Computed values

PdPtFeTa in #119 (-2% biaxial strain parallel to (001)) was studied in r2SCAN meta-GGA, where its volume equals 14.5 Å3/atom. Within r2SCAN+D3(BJ)-ATM, HgZnAg2Cs2Se4 in #21 is found to have a volume of 27.7 Å3/atom. FeSi2 in Fm-3m was studied in HSEsol, where its volume equals 12.3 Å3/atom. In experiments on FeSi2 (P4/mmm), the volume is 12.47 Å³/atom (diffraction). PtAl in C2/m was studied in r2SCAN+rVV10, where its volume equals 14.5 Å3/atom. TiNbVW in F-43m was studied in HSE06 hybrid DFT, where its volume equals 15.8 Å3/atom. Within r2SCAN meta-GGA, CdRb2F2I2 in #139 is found to have a volume of 28.8 Å3/atom. Within vdW-DF3-opt1, VKBr6 in #216 is found to have a volume of 31.0 Å3/atom. Within SevenNet-0 (machine-learned potential), WC-type tungsten mononitride (-1% biaxial strain parallel to (10-10)) is found to have a volume of 10.3 Å3/atom. As measured, unstrained WN (P-6m2) has a volume of 10.23 Å³/atom (diffraction). hafnium(IV) sulfide (HfS2) in #166 was studied in PET-MAD-S 1.6+D3(BJ) (machine-learned potential), where its volume equals 22.8 Å3/atom. Within r2SCAN meta-GGA, AuAsTe4 in #12 (+0.75% strain applied along the [100] axis) is found to have a volume of 27.0 Å3/atom. dihafnium sulfide (Hf2S) in #194 (+1.2% biaxial strain parallel to (10-10)) was studied in DFT-LDA, where its volume equals 18.6 Å3/atom. Within AM05, In4Sb3Bi in #215 is found to have a volume of 35.8 Å3/atom. MoTi2 in #63 was studied in MACE-MPA-0 (machine-learned potential), where its volume equals 16.6 Å3/atom. MoNi3 in Pm-3n was studied in r2SCAN meta-GGA, where its volume equals 11.8 Å3/atom. Experimentally, MoNi3 (Pmmn) has a volume of 11.90 Å³/atom (diffraction). Within r2SCAN+SOC, InCuZr6 in #200 is found to have a volume of 21.2 Å3/atom. Within DFT (PBEsol), Zn3MgO4 in #166 is found to have a volume of 9.7 Å3/atom. Within HSE06 hybrid DFT, AuNaBaF6 in #5 is found to have a volume of 17.9 Å3/atom. CuAg2Mo in #139 was studied in r2SCAN-L, where its volume equals 15.7 Å3/atom. Within Stillinger-Weber (force field), cadmium monosulfide (CdS) in #186 (at p = 6 GPa) is found to have a volume of 22.8 Å3/atom. Experiment gives CdS (F-43m) at ambient pressure a volume of 24.81 Å³/atom (diffraction). Within DFT (PBEsol), AlCuHf in #187 is found to have a volume of 16.0 Å3/atom. rock salt gallium monoarsenide was studied in DFT (PBEsol), where its volume equals 18.7 Å3/atom. In the lab, GaAs (F-43m) shows a volume of 22.59 Å³/atom (diffraction). Ba3InO4F in I4/mcm was studied in SevenNet-l3i5 (machine-learned potential), where its volume equals 19.0 Å3/atom. Within r2SCAN meta-GGA, AlFeMn2 in #123 (remark: doubtful: it relaxed to a cell whose proportions differ from the given one's by over 8%) is found to have a volume of 13.4 Å3/atom. Within r2SCAN meta-GGA, Bi2Sc3Se in #71 is found to have a volume of 24.9 Å3/atom.